| Crystal | Case | Theory | Calculated largest E_g near the Fermi energy [eV] | Calculated energy gap between occupied and unoccupied states [eV] | Total spin magnetic moment of the cell [μB] | Largest atomic spin magnetic moment [μB] | experiment |
|---|---|---|---|---|---|---|---|
| alpha-GeSe | Ge-site Fe, on 1 of 16 sublattice sites | DFT-HSE06 | 1.402 | 1.402 | 4 | 3.517 | undoped GeSe (Pnma): band gap = 1.0 eV (single crystal, optical absorption) |